TiBr2Cl (space group Amm2) was studied in rev-vdW-DF2 (remark: doubtful: the gap is so narrow that the bands may be crossed or inverted), where its calculated energy gap equals 0.1 eV.
Hg2Cs2Br2I3Cl (space group Pm) (-0.8% uniaxial strain along [001]) was studied in SOGGA, where its calculated energy gap equals 2.1 eV.
Within r2SCAN, Sn2MoNb5 (space group P-4m2) (-1% biaxial strain in the (001) plane) is found to have a calculated energy gap of 0.0 eV.
P8S9 (space group R-3m) was studied in r2SCAN+D3(BJ), where its calculated energy gap equals 0.3 eV.
Within PBE0, Hf3SrBa2O9 (space group Cmmm) is found to have a calculated energy gap of 5.9 eV.
In5LiS4Se4 (space group P-42m) was studied in GW (G₀W₀@HSE06), where its calculated energy gap equals 2.5 eV.
Within HSE03, mercuric telluride (space group P3_221) (-2.4% uniaxial strain along [0001]) is found to have a calculated energy gap of 1.1 eV. When unstrained HgTe (phase not stated) is measured, the band gap is 0.0 eV (zero-gap material).
Within HSE06, BiInBa2O6 (space group P4/mmm) (P4/mmm order with 33% unlike pairs) is found to have a calculated energy gap of 0.0 eV.
Within TASK, Ti2WNb3C6 (space group C2/m) is found to have a calculated energy gap of 0.0 eV.
AgInSrSSe2 (space group Cmcm) was studied in evGW@r2SCAN, where its calculated energy gap equals 1.1 eV.
Within HSE06, MoAs2 (space group Cmc21) (+2% biaxial strain in the (001) plane) is found to have a calculated energy gap of 0.0 eV. In experiments on unstrained MoAs2 (C2/m), the band gap is 0 eV (a metal, no gap).
Within PBEsol, PrLiS2 (space group R-3m) is found to have a calculated energy gap of 0.0 eV.
Within HSE06, ordered Mg0.5Zn0.5O (space group P3m1) (+3% uniaxial strain along [11-20], other dimensions held) is found to have a calculated energy gap of 3.4 eV. Experiment gives Mg0.5Zn0.5O (alloy, P63mc) a band gap of 4.5 eV (film).
FeLa2LiO6 (space group R-3) was studied in HSE06 (remark: not the ground state; doubtful: two programs disagree under PBEsol), where its calculated energy gap equals 2.7 eV.
Within HSE06, ZnHg2MgTe4 (space group P-4m2) (+1% uniaxial strain along [001]) is found to have a calculated energy gap of 1.1 eV.
As4GeS8 (space group F-43m) (at 3 GPa) was studied in HSE06, where its calculated energy gap equals 1.5 eV.
CoTaSi (space group P4_2/mmc) was studied in r2SCAN, where its calculated energy gap equals 0.0 eV.
SnHfS4 (space group C2/m) (-1.5% biaxial strain in the (100) plane) was studied in LDA (remark: doubtful: the gap is so narrow that the bands may be crossed or inverted), where its calculated energy gap equals 0.0 eV.
Within r2SCAN+D3(BJ), Pt3TeS3Se2 (space group P3m1) (-3% biaxial strain in the (0001) plane, other dimensions held) is found to have a calculated energy gap of 0.0 eV.
Be2Zn2STe3 (space group Pmm2) (at 1.5 GPa) was studied in r2SCAN, where its calculated energy gap equals 1.9 eV.
Al3GaP2As2 (space group Amm2) (-0.8% biaxial strain in the (010) plane) was studied in TASK, where its calculated energy gap equals 2.1 eV.
Pd2Rh2SbAs (space group P4mm) (-2% uniaxial strain along [110]) was studied in HSE06, where its calculated energy gap equals 0.0 eV.
Cu4InGaAl2S8 (space group Amm2) (-2% uniaxial strain along [100]) was studied in PBE0-1/3, where its calculated energy gap equals 3.4 eV.
Within HSE06, Sr5N2Se2 (space group C2/m) (-1.5% biaxial strain in the (001) plane) is found to have a calculated energy gap of 1.6 eV.
W3TaS5Se3 (space group Cm) (-1% biaxial strain in the (100) plane) was studied in vdW-DF-cx, where its calculated energy gap equals 0.0 eV.
Within r2SCAN, RhRb2CsO4 (space group I-4m2) is found to have a calculated energy gap of 0.2 eV.
Within HSE06, GeGa2S4 (space group C2/m) is found to have a calculated energy gap of 0.6 eV.
Within SCAN+rVV10, beta-Fe2PO5 (remark: not the ground state) is found to have a calculated energy gap of 0.0 eV.
Within M08-SO, TiSnO3 (space group R-3c) is found to have a calculated energy gap of 4.8 eV. As measured, TiSnO3 (R-3) has a band gap of 1.82 eV (powder, diffuse reflectance).
Within PBEsol, SnHg5Se5Te (space group Pmm2) (on the lattice of Hg5ZnSe5Te) is found to have a calculated energy gap of 0.0 eV.
Within mBEEF, Y3C2 (space group R-3m) (at 0.5 GPa) is found to have a calculated energy gap of 0.0 eV.
Within HSE06+D3, C6F15P (space group R-3) (at 4.5 GPa) is found to have a calculated energy gap of 6.2 eV.